Calculated properties

When InGaAl2Se6 (space group Pm) (+4.5% shear strain between [001] and [010]) is calculated with PBEsol, the hole mass (harmonic mean over directions) is 0.750 m_e, the energy relative to the unstrained cell is 0.385 meV/atom and the shear stress is 0.096 GPa. When monoclinic Br₃Ca₂Cl (space group Pm) ([001] axis strained by +2.4%, remaining dimensions unchanged) is calculated with revTPSS, the hole mass (harmonic mean over directions) is 1.655 m_e. We ran SCAN on cubic B₃GaP₄ (space group P-43m) and found that its hole mass (harmonic mean over directions) is 0.252 m_e, its shear modulus (Hill average) is 120.1 GPa, its Young's modulus (Hill average) is 274.0 GPa, its elastic constant C11 is 253.0 GPa and its elastic constant C12 is 63.97 GPa. We ran PBEsol on tetragonal Al₂BiLaO₆ (space group I-42m) (uniaxial strain ε = +0.75% along [100]) and found that its hole mass (harmonic mean over directions) is 1.270 m_e, its energy relative to the unstrained cell is 0.488 meV/atom and its uniaxial stress, positive in tension is 2.190 GPa. We ran SCAN on β-NaS (space group P6₃/mmc) ((11-20) in-plane biaxial strain of -3%) and found that its hole mass (harmonic mean over directions) is 0.930 m_e. When MgZn3O4 (space group R3m) (-3% uniaxial strain along [1-100], other dimensions held) is calculated with PBEsol, the hole mass (harmonic mean over directions) is 0.595 m_e, the energy relative to the unstrained cell is 7.602 meV/atom and the uniaxial stress, positive in tension is -6.535 GPa. Experiment gives unstrained MnO (R-3m) an ordered moment of 4.61 μB (for Mn, 2 K, neutron powder diffraction). When MnO (space group R-3m) (+2% uniaxial strain along [11-20]) is calculated with PBEsol, the hole mass (harmonic mean over directions) is 0.696 m_e, the largest spin moment on one atom is 4.263 μB, the energy relative to the unstrained cell is 1.905 meV/atom and the uniaxial stress, positive in tension is 3.008 GPa. We ran PBEsol on cubic P₂Pt (space group Pa-3) (with the lattice vectors of PtAs₂) and found that its hole mass (harmonic mean over directions) is 0.208 m_e, its shear modulus (Hill average) is 90.11 GPa, its Young's modulus (Hill average) is 199.4 GPa, its elastic constant C11 is 238.8 GPa and its elastic constant C12 is 7.38 GPa. We ran r2SCAN+D3(BJ) on 2H-CuGaO2 (space group P63/mmc) (+3% biaxial strain in the (0001) plane, other dimensions held) (remark: doubtful) and found that its hole mass (harmonic mean over directions) is 3.447 m_e. We ran vdW-DF2 on trigonal GaN₂Sc (space group P3m1) and found that its hole mass (harmonic mean over directions) is 0.671 m_e. When cubic Br₆K₂Sn (+1.6% equibiaxial strain in (001), other strain components zero) is calculated with PBEsol (remark: doubtful), the hole mass (harmonic mean over directions) is 1.079 m_e. When rhombohedral O₈Si₃Ti (space group R-3m) ((11-20) in-plane biaxial strain of -0.75%) is calculated with PBEsol, the hole mass (harmonic mean over directions) is 1.481 m_e, the energy relative to the unstrained cell is 1.372 meV/atom and the mean in-plane stress, positive in tension is -1.440 GPa. When orthorhombic Pb₄S₄SeSn₂Te (space group Amm2) ((001) in-plane biaxial strain of +0.5%) is calculated with PBE, the hole mass (harmonic mean over directions) is 0.735 m_e, the energy relative to the unstrained cell is 0.315 meV/atom and the mean in-plane stress, positive in tension is 0.339 GPa. We ran PBEsol on tetragonal Cd₂Mg₃O₅ (space group I4/mmm) ((100) in-plane biaxial strain of +2.4%) (remark: doubtful) and found that its hole mass (harmonic mean over directions) is 0.660 m_e. When orthorhombic Ba₂O₆SnTi (space group Pmm2) is calculated with PBE (remark: doubtful), the hole mass (harmonic mean over directions) is 1.163 m_e. We ran LDA on Hf2GeSiO8 (space group I-4) (remark: doubtful) and found that its hole mass (harmonic mean over directions) is 1.422 m_e. When LiPN2 (space group I-42d) (-0.5% biaxial strain in the (001) plane) is calculated with PBE, the hole mass (harmonic mean over directions) is 1.301 m_e, the energy relative to the unstrained cell is 0.253 meV/atom and the mean in-plane stress, positive in tension is -0.797 GPa. When Sc3YGaN5 (space group R3m) is calculated with r2SCAN, the hole mass (harmonic mean over directions) is 0.583 m_e. We ran PBE on KHF2 (space group I4/mcm) (+1.5% uniaxial strain along [100]) and found that its hole mass (harmonic mean over directions) is 4.781 m_e. We ran PBE+D2 on trigonal Ge₂Sc₂Se₅ (space group P-3m1) and found that its hole mass (harmonic mean over directions) is 0.775 m_e. We ran PBEsol on rhombohedral AlGaO₆Sc₂ (space group R3) (remark: doubtful) and found that its hole mass (harmonic mean over directions) is 1.062 m_e. We ran PBEsol on a two-dimensional (2D) nanosheet of Sb₂Se₃ (uniaxial strain of +4% parallel to the shortest primitive vector) and found that its hole mass (harmonic mean over directions) is 0.891 m_e, its energy relative to the unstrained cell is 8.485 meV/atom and its uniaxial stress, positive in tension is 1.721 N/m. When SnGeSi2O8 (space group P2/m) is calculated with PBE, the hole mass (harmonic mean over directions) is 1.375 m_e. We ran PBEsol on orthorhombic MgO₁₀Sn₄Zn (space group Amm2) ((001) in-plane biaxial strain of +2%) (remark: doubtful) and found that its hole mass (harmonic mean over directions) is 1.670 m_e.